Simulation summary

## 4H-gold (P6_3/mmc, No. 194)
EAM (force field) results
remark: without LO-TO splitting
highest-frequency Γ mode without LO–TO splitting: 119 cm^-1

## trigonal InAlNAs (P3m1, No. 156)
r²SCAN results
density: 5.091 g/cm3
⟨d_NN⟩: 2.207 angstrom
lattice parameter a: 3.726 angstrom
lattice constant c: 18.77 angstrom
mean distance between the nitrogen site and the 4 closest atoms: 2.186 angstrom

## BiSbSe3, sheet
SevenNet-l3i5 (machine-learned potential) results
remark: without LO-TO splitting
highest-frequency Γ mode without LO–TO splitting: 196 cm^-1

## monoclinic RuIrCo2 (C2/m, No. 12), under uniaxial strain of +1.6% in the [010] direction, other dimensions fixed
DFT-LDA results
magnetic moment: 0.68 μ_B/atom

## hexagonal ZrHfInC (P-6m2, No. 187)
r²SCAN results
formation energy: -0.87 eV per atom

## CdNi2Br6, two-dimensional crystal, uniaxial strain of +1% in the sheet plane, transverse to the shortest primitive vector
DFT-LDA results
largest local magnetic moment (spin contribution): 1.312 Bohr magnetons
strain energy per atom: 0.516 meV per atom
2D uniaxial stress σ (positive in tension): 0.419 N/m

## tetragonal hafnium oxide
DFT-LDA results
low-frequency dielectric constant: 56.3
experiment: HfO2 (phase not stated): static permittivity 25 (298 K)

## orthorhombic Ga2B2N3As (Pmm2, No. 25)
rVV10 results
conduction-band effective mass: 0.35 mₑ

## monoclinic HfZrN2 (C2/m, No. 12), -1.2% axial strain in the [010] direction
GGA-PBE results
maximum distance from Zr to its first-shell neighbors: 2.313 angstrom
average strain perpendicular to the loading direction: 0.338 %

## orthorhombic GeSi2O6 (C222, No. 21), -1% (001) biaxial strain
PET-MAD-S 1.6 (machine-learned potential) results
strain energy per atom: 1.111 meV per atom
average in-plane stress (σ_xx + σ_yy)/2 (tensile > 0): -1.217 GPa

## hexagonal WMoSe4 (P-6m2, No. 187), -1.5% axial strain in the [0001] direction
GFN1-xTB (tight binding) results
calculated min. direct gap: 1.283 eV
experiment: unstrained WMoSe4 (alloy, P63/mmc): smallest direct gap 1.6 eV (80 K, reflectance)

## YAl2GaO6 (R3)
GGA-PBEsol results
remark: doubtful
hole eff. mass (directional harmonic avg.): 2.453 mₑ

## zinc-blende ZnSe
GGA-PBE results
calculated min. direct gap: 1.164 eV
experiment: band gap 2.7 eV (p-type)

## WMoSiN (Pmm2), +3% uniaxial strain along [010], other dimensions held
DFT-LDA results
N(E) within ~0.2 eV of E_F: 0.413 states/eV per atom
average electron speed at the Fermi level: 3.777 10⁵ m/s

## tetragonal PtNiCu6 (P4/mmm, No. 123)
GGA-PBEsol results
lowest zone-centre optic mode frequency (negative when imaginary): 108.0 cm^-1

## SrCo3O4 (Pm-3m)
GGA-PBE results
Hill-averaged Poisson ratio: 0.409
aggregate compressional wave velocity V_P: 5.484 km s⁻¹
polycrystalline transverse sound velocity: 2.147 km s⁻¹
elastic Debye temperature θ_D: 318.5 K

## 24R-silicon carbide, at a pressure of 1.5 GPa
DFT-LDA results
volume per atom: 10.1 Å^3/atom
experiment: SiC (24-layer polytype, R3m) at ambient pressure: volume 10.37 Å³/atom (diffraction)

## trigonal CdZn5S6 (P3m1, No. 156), at a pressure of 0.5 GPa
PBE+D3(BJ) results
calculated min. direct gap: 1.893 eV

## cubic TaCo2 (Fd-3m, No. 227), cell parameters taken from HfCo2
DFT-LDA results
remark: doubtful: the average over energy may be far from the value at the Fermi level itself, and can even change the other way
N(E) within ~0.2 eV of E_F: 1.617 states/eV per atom
spin polarisation near the Fermi level: -17.97 %

## Mo4STe7 (Pm)
DFT-LDA results
calculated min. direct gap: 0.723 eV

## hexagonal NdNi2Si (P6_3/mmc, No. 194)
GGA-PBE results
lattice parameter a: 5.307 angstrom
lattice constant c: 15.34 angstrom

## SnSi4C5 (R3m), +1.5% biaxial strain in the (0001) plane
GFN1-xTB (tight binding) results
volume per atom: 11.9 Å^3/atom

## orthorhombic SnGeSSe (Pmc2_1, No. 26)
rev-vdW-DF2 results
maximum distance from Ge to its first-shell neighbors: 2.579 angstrom

## orthorhombic ScInAlN3 (Imm2, No. 44), under uniaxial strain of +2.4% in the [001] direction, other dimensions fixed
AM05 results
conduction-band effective mass: 0.51 mₑ